Simulation summary

Q: What does PBE+D3(BJ) give for trigonal ordered Ta₀.₅Nb₀.₅SSe (P3m1) (4/4 superlattice)?
A: The density is 7.045 g/cm³, the mean distance to the nearest neighbour is 2.529 Å, the lattice constant a is 3.357 Å, the lattice constant c is 47.92 Å, the mean distance from Nb to its 6 nearest neighbours is 2.529 Å and the mean distance from Ta to its 6 nearest neighbours is 2.531 Å.

Q: What does DFT (LDA) give for monoclinic ordered Al₀.₅Ga₀.₅PO₄ (C2) (1/1 superlattice)?
A: The mean distance from Ga to its 4 nearest neighbours is 1.811 Å and the mean distance from Al to its 4 nearest neighbours is 1.734 Å.

Q: What does MACE-MPA-0 (machine-learned potential) give for triclinic Co₂Cu₃Ir₂Ni (P1) (2/2 superlattice)?
A: The volume is 12.4 Å³/atom.

Q: What does MACE-MPA-0 (machine-learned potential) give for tetragonal GaNiSb₂Zn₂ (P-4m2) (1/1 superlattice)?
A: The volume is 20.2 Å³/atom.

Task: estimate the rigid-ion Morse (force field) result for wurtzite MgO (P63mc).
Answer: volume 12.1 Å³/atom
When MgO (Fm-3m) is measured, the volume is 9.31 Å³/atom (296 K, diffraction).

Task: estimate the DFT-PBEsol result for monoclinic Al₂GaO₆Sc (Cm) (2/2 superlattice).
Answer: mean distance from Ga to its 4 nearest neighbours 1.895 Å and mean distance from Sc to its 4 nearest neighbours 2.028 Å

Task: estimate the DFT-PBEsol result for a sheet of WSTe (two layers, parallel, S over W) (remark: doubtful: the gap is so narrow that the bands may be crossed or inverted).
Answer: calculated band gap 0.09 eV

Q: What does rev-vdW-DF2 give for 1T-TiSeS (P3m1) (1 + 1 superlattice) (remark: doubtful)?
A: The density of states within about 0.4 eV of the Fermi level is 0.265 states/eV per atom.

Q: What does DFT-r2SCAN give for monoclinic CN₃Zr₄ (C2/m)?
A: The volume is 12.3 Å³/atom.

Task: estimate the PBE+D3(BJ) result for a freestanding sheet of GaSe (gallium(II) selenide) (2L, θ = 180°, Se atop Ga).
Answer: ionization energy 5.47 eV

Task: estimate the r²SCAN+D3(BJ) result for HfZrCl8 (P-1) (2 + 2 superlattice).
Answer: mean distance from Hf to its 6 nearest neighbours 2.468 Å

Q: What does DFT (LDA) give for a freestanding sheet of BrPZn₂ (2L, θ = 180°, Br atop Zn) (remark: doubtful: the gap is so narrow that the bands may be crossed or inverted)?
A: The calculated smallest direct gap is 0.017 eV.

Q: What does DFT-PBE give for ZrTiCr2N4 (P4/mmm) (2 + 2 superlattice)?
A: The volume is 10.1 Å³/atom.

Q: What does DFT-HSE06 give for a sheet of MoTe2 (two layers, parallel, Te over Te)?
A: The calculated band gap is 1.58 eV.

Task: estimate the DFT-PBEsol result for trigonal ordered W₀.₅Mo₀.₅SeTe (P3m1).
Answer: calculated band gap 0.59 eV

Task: estimate the DFT-PBEsol result for a sheet of MoSe2 (two layers, turned 180°, Se over Mo).
Answer: calculated band gap 1.07 eV

Task: estimate the DFT (LDA) result for a sheet of Bi2S3 (two layers, parallel, S over a deeper S).
Answer: electron affinity 5.65 eV

Q: What does DFT-PBEsol give for hexagonal BiScO₃ (bismuth scandate) (P6₃/mmc) (remark: doubtful: it includes the strain energy of another functional's geometry)?
A: The formation energy is -2.38 eV/atom.

Task: estimate the DFT-PBEsol result for Li6O2BrCl (P4/mmm) (1 + 1 superlattice).
Answer: mean electronic relative permittivity 3.471, long-wavelength refractive index (mean over directions) 1.863 and birefringence (extraordinary less ordinary index) -0.004

Q: What does RPBE give for hexagonal AlIn₂MnO₆ (P-6m2) (1/1 superlattice)?
A: The net magnetic moment is 0.37 μB/atom.

Task: estimate the DFT-PBEsol result for orthorhombic AgNi₂Sn (Pmm2).
Answer: density 10.00 g/cm³, mean distance to the nearest neighbour 2.648 Å, lattice constant a 4.346 Å, lattice constant b 5.396 Å, lattice constant c 4.871 Å and mean distance from Ni to its 12 nearest neighbours 2.718 Å

Task: estimate the DFT (LDA) result for a freestanding sheet of BrClNi (two monolayers in the same orientation, chlorine above nickel) (remark: doubtful: the gap is so narrow that the bands may be crossed or inverted).
Answer: calculated band gap 0.03 eV

Task: estimate the DFT-PBE result for hexagonal ordered Hf₀.₅Zr₀.₅N (P-6m2).
Answer: density of states within about 0.4 eV of the Fermi level 0.257 states/eV per atom

Task: estimate the DFT-PBEsol result for KCuCdS2 (I-4m2).
Answer: mean electron effective mass 0.20 m_e

Q: What does PET-OMAD-S (machine-learned potential) give for antiperovskite AlCTi₃?
A: The formation energy is -0.64 eV/atom.

Task: estimate the PBE+D3(BJ) result for monoclinic AlSe₄V (P2/m).
Answer: density of states within about 0.4 eV of the Fermi level 0.500 states/eV per atom, spin polarisation near the Fermi level 28.15 % and largest spin moment on one atom 0.496 μB

Q: What does PBE+D3(BJ) give for a freestanding sheet of AsCd₂I (parallel-stacked bilayer with I in the hollow position)?
A: The lattice constant a is 4.503 Å, the mean distance to the nearest neighbour is 2.691 Å, the height between the outermost atoms is 11.38 Å and the spacing of the two layers' centres is 7.257 Å.

Q: What does PBE+D3 give for a freestanding sheet of ordered In₀.₅Ga₀.₅S (2L, θ = 180°, S atop In) (remark: doubtful)?
A: The electron affinity is 4.83 eV.

Q: What does rev-vdW-DF2 give for trigonal ordered Hf₀.₅Zr₀.₅SnS₂Se₂ (P3m1) (2/2 superlattice)?
A: The density is 5.369 g/cm³, the mean distance to the nearest neighbour is 2.644 Å, the lattice constant a is 3.744 Å, the lattice constant c is 48.46 Å, the mean distance from Hf to its 6 nearest neighbours is 2.571 Å and the mean distance from Zr to its 6 nearest neighbours is 2.585 Å.

Task: estimate the DFT-PBEsol result for rhombohedral ordered Ga₀.₅In₀.₅As₀.₅Sb₀.₅ (R3m).
Answer: formation energy -0.16 eV/atom

Q: What does DFT-r2SCAN give for InMnO3 (P63/mmc) (remark: not the ground state)?
A: The density of states within about 0.4 eV of the Fermi level is 0.102 states/eV per atom, the spin polarisation near the Fermi level is 96.44 % and the largest spin moment on one atom is 3.729 μB.
In experiments on InMnO3 (hexagonal manganite, P63cm), the ordered moment is 3.25 μB (for Mn, 1.5 K, neutron powder diffraction).

Task: estimate the DFT (LDA) result for monoclinic S₂Se₂SnV (Pm) (1/1 superlattice) (remark: doubtful: it includes the strain energy of another functional's geometry).
Answer: formation energy -0.56 eV/atom